Ba(N3)2 (P21/m)
functional: BLYP
remark: of the electrons alone, at long wavelengths
refractive index: 1.70
birefringence: 0.312

SrGa2O4 (P21/c)
functional: revPBE+D3
remark: of the electrons alone, at long wavelengths
refractive index: 1.84
birefringence: 0.0456

jamesonite (FePb4Sb6S14)
functional: BLYP
remark: it relaxed far from the starting structure; of the electrons alone, at long wavelengths
refractive index: 3.11
birefringence: 0.519

LiIO3 (P63), on the r2SCAN structure
functional: r2SCAN with independent particles and G0W0's gap, at 589 nm
refractive index: 1.88
birefringence: 0.198
experimental value: refractive index 1.86 (single crystal), size of the birefringence 0.15 (α, single crystal, approximate, no - ne)

wurtzite CdSe (P63mc), on the r2SCAN+rVV10 structure
functional: r2SCAN+rVV10 with independent particles and G0W0's gap
remark: at long wavelengths
refractive index: 2.42
birefringence: 0.00925
experimental value: refractive index 2.56 (low-intensity index), size of the birefringence 0.0195 (single crystal, at 2600 nm)

Sr2InNbO6 (P21/c)
functional: revPBE+D3
remark: of the electrons alone, at long wavelengths
refractive index: 2.17
birefringence: 0.0108

2H-MoSe2 (P63/mmc)
functional: HSE06+D3
remark: of the electrons alone, at long wavelengths
refractive index: 3.65
birefringence: 1.11
experimental value: refractive index 4.22, size of the birefringence 1.44 (layered, uniaxial, at 1550 nm, optically negative, spectroscopic ellipsometry)

åkermanite (MgCa2Si2O7), on the r2SCAN+D4 structure
functional: DFT (r2SCAN)
remark: of the electrons alone, at long wavelengths
refractive index: 1.66
birefringence: 0.00822
experimental value: refractive index 1.63 (akermanite, at 589 nm, single value for birefringent crystal), size of the birefringence 0.006 (åkermanite)

B1 CdO
functional: r2SCAN0
remark: of the electrons alone, at long wavelengths
refractive index: 2.17
birefringence: 0.000
experimental value: refractive index 2.49 (at 671 nm, lithium light)

FeCaSi2O6 hedenbergite
functional: revPBE+D3
remark: of the electrons alone, at long wavelengths
refractive index: 4.62
birefringence: 5.62
experimental value: refractive index 1.71 (hedenbergite, at 589 nm, single value), size of the birefringence 0.025 (hedenbergite, single crystal, at 589 nm, natural mineral, gamma minus alpha)

double perovskite WZnBa2O6
functional: hybrid DFT (HSE06)
remark: of the electrons alone, at long wavelengths
refractive index: 2.08
birefringence: 0.000

barite-type SrSO4, on the r2SCAN structure
functional: r2SCAN with independent particles and HSE06's gap, at 589 nm
refractive index: 1.66
birefringence: 0.0204
experimental value: refractive index 1.622 (celestine), size of the birefringence 0.009 (celestine, at 589 nm, gamma minus alpha)